DFT results

Task: estimate the r²SCAN result for RbCu(CO3)2 in R-3.
Answer: volume 12.8 A^3/atom

Task: estimate the r²SCAN result for Ti2NbSn in Ama2.
Answer: volume 18.3 A^3/atom

Q: What does r2SCAN+rVV10 give for C29H35NO6 in P1?
A: The volume is 8.9 A^3/atom.

Q: What does r²SCAN give for Rb2KPu2O7 in I4/mmm?
A: The volume is 17.2 A^3/atom.

Task: estimate the r²SCAN result for Ba6RhPtAu2 in R3.
Answer: volume 40.7 A^3/atom

Task: estimate the r²SCAN result for Na2MnPuSe4 in P2/m.
Answer: volume 24.3 A^3/atom

Q: What does r2SCAN+U give for Li4Ni5Co3O16 in Cm?
A: The volume is 9.1 A^3/atom.

Task: estimate the r2SCAN+rVV10 result for RbCuCrTe2Se in P21/m.
Answer: volume 27.2 A^3/atom

Task: estimate the r²SCAN result for Na4DyPu3S8 in R-3m.
Answer: volume 23.5 A^3/atom

Q: What does r²SCAN give for VMoCo6 in P-6m2?
A: The volume is 11.0 A^3/atom.

Task: estimate the r2SCAN+rVV10 result for C2H5KN3O4PS in P-1.
Answer: volume 11.9 A^3/atom

Experiment gives Sr2Bi3 (Pnna) a volume of 35.03 Å³/atom (diffraction).
Task: estimate the r2SCAN+rVV10 result for Sr2Bi3 in Pnna.
Answer: volume 35.0 A^3/atom